| Compound | Symmetry | Theory | Volume [Å³/atom] | observed |
|---|---|---|---|---|
| ScRhCu2 | No. 131 | DFT (r2SCAN) | 14.1 | - |
| NiCr2ZrO6 | No. 14 | r2SCAN+U | 10.0 | - |
| D022 MoNi3 | - | DFT (r2SCAN) | 11.6 | MoNi3 (Pmmn): volume = 11.90 Å³/atom (diffraction) |
| Ni3Ti5Cl24 | No. 162 | r2SCAN+U+rVV10 | 23.8 | - |
| LaWO5 | No. 63 | r2SCAN+rVV10 | 13.1 | - |
| In4AlN5 | P21 | DFT (r2SCAN) | 14.4 | - |
| OsSb2O6 | No. 2 | DFT (r2SCAN) | 12.6 | - |
| Be2SiON2 | No. 36 | DFT (r2SCAN) | 7.9 | - |
| FeGe4As | No. 156 | DFT (r2SCAN) | 22.6 | - |
| Ga6B | No. 166 | DFT (r2SCAN) | 16.1 | - |
| Ba2Sm2ZnMn2FeO10 | No. 115 | r2SCANh | 13.2 | - |
| Pb3Se4 | C2/m | r2SCAN+rVV10 | 29.9 | - |